Computed values

We ran PBE on a sheet of InBiSb2Te6 (remark: doubtful) and found that its ionisation energy is 5.1 eV.
We ran HSE06 on a sheet of Al2SeS and found that its ionisation energy is 6.5 eV.
When ZrGeSi<sub>2</sub>N<sub>4</sub>O<sub>2</sub> [P1] is calculated with PBE, the theoretical band gap E<sub>g</sub> is 3.2 eV.
We ran SevenNet-l3i5 (machine-learned potential) on the (110) surface of MoCrAl [I4mm] (10.8 Å film) and found that its surface energy γ is 1.9 J/m2.
We ran PET-MAD-S 1.6 (machine-learned potential) on MgCd2Te3 [Cm] and found that its atomic volume is 35 Å³ per atom.
When tetragonal PdF<sub>2</sub> is calculated with vdW-DF-cx, the mean density of states in a window of roughly ±0.2 eV centred on E<sub>F</sub> is 0.760 states/eV per atom.
We ran PBEsol on Co<sub>Ni</sub> in MnFeNi<sub>6</sub> [Fm-3m] (1 in 24) and found that its lattice constant a is 7.000 Å, its average bond length at the dopant site (12 nearest neighbors) is 2.471 Å and its atomic volume change ΔΩ/Ω<sub>0</sub> is -0.060 %.
We ran PBEsol on the (111) surface of Al (16.2 Å film) and found that its mean density of states in a window of roughly ±0.2 eV centred on E<sub>F</sub> is 0.421 states/eV per atom.
When the (111) surface of cubic Li<sub>2</sub>S (9.9 Å film) is calculated with PET-MAD-S 1.6+D3(BJ) (machine-learned potential), the surface energy γ is 0.6 J/m2.
When a 2D sheet of HAlS<sub>2</sub> is calculated with r2SCAN+D3(BJ)-ATM, the electron affinity χ is 3.2 eV.
We ran PBEsol on the (100) surface of Cd2ZnS2Se [I-4m2] (8.1 Å film) and found that its electron affinity χ is 4.2 eV.
We ran r²SCAN on the (11-20) surface of ordered In<sub>0.5</sub>Ga<sub>0.5</sub>As [P3m1] (4.1 Å film) and found that its ionisation energy is 5.7 eV.
We ran PBE on a sheet of Ge2CrMoTe6 and found that its max. atomic spin moment m<sub>s</sub> is 2.922 μB.
We ran HSEsol on the (100) surface of rutile TiO2 [P42/mnm] (6.9 Å film) and found that its ionisation energy is 9.0 eV. In the lab, TiO2 (P42/mnm) shows an ionisation energy of 8.2 eV ((110) face).
We ran PBEsol on Cu<sub>2</sub>NiSn [Pmn2<sub>1</sub>] and found that its atomic volume is 13 Å³ per atom. When Cu2NiSn (Fm-3m) is measured, the volume is 13.26 Å³/atom (diffraction).
When Sr<sub>2</sub>SnTiO<sub>6</sub> [P4mm] is calculated with PBE, the one-third of the trace of the high-frequency dielectric tensor is 4.732, the zero-frequency electronic refractive index (directional average) is 2.175 and the double refraction (n<sub>e</sub> − n<sub>o</sub>) is -0.049.
We ran SevenNet-l3i5 (machine-learned potential) on the (100) surface of LaNiAlSb [Pmn2<sub>1</sub>] (6.3 Å film) and found that its surface energy γ is 0.8 J/m2.
We ran PET-MAD-S 1.6 (machine-learned potential) on ordered In<sub>0.5</sub>Ga<sub>0.25</sub>Al<sub>0.25</sub>N [R3m] and found that its ΔE<sub>f</sub> is -0.5 eV/atom.
When In<sub>2</sub>AlPSb<sub>2</sub> [Cm] is calculated with PBEsol (remark: without LO-TO splitting), the top zone-centre optical mode is 406 1/cm.
When N<sub>O</sub> (site 3 of 3) in ordered Ge<sub>0.25</sub>Si<sub>0.75</sub>O<sub>2</sub> [Cmmm] (1 in 32) is calculated with PBEsol, the lattice constant a is 5.991 Å, the unit cell dimension b is 6.040 Å, the lattice constant c is 5.480 Å, the average bond length at the dopant site (3 nearest neighbors) is 1.839 Å and the atomic volume change ΔΩ/Ω<sub>0</sub> is 0.406 %.
We ran PW91 on the (11-20) surface of beta-NaS [P6<sub>3</sub>/mmc] (11.1 Å film) and found that its ionisation energy is 4.1 eV.
We ran PBE on Cd<sub>Fe</sub> in KFeTe<sub>2</sub> [C2/c] (under +3% of biaxial strain in the (010) plane, 1 in 8) and found that its energy of substitution is -0.1 eV.
When the (110) surface of ordered Al<sub>0.5</sub>Ga<sub>0.5</sub>As [P4/mmm] (13.4 Å film) is calculated with PBE, the WF is 4.7 eV.
When BaCu [P6<sub>3</sub>/mmc] is calculated with PBE, the lattice constant a is 4.470 Å, the lattice constant c is 16.70 Å, the ρ is 4.617 g/cm3, the avg. NN distance r<sub>NN</sub> is 2.951 Å and the shortest interatomic distance is 2.581 Å. When BaCu (P63/mmc) is measured, a = 4.499, c = 16.25 Å.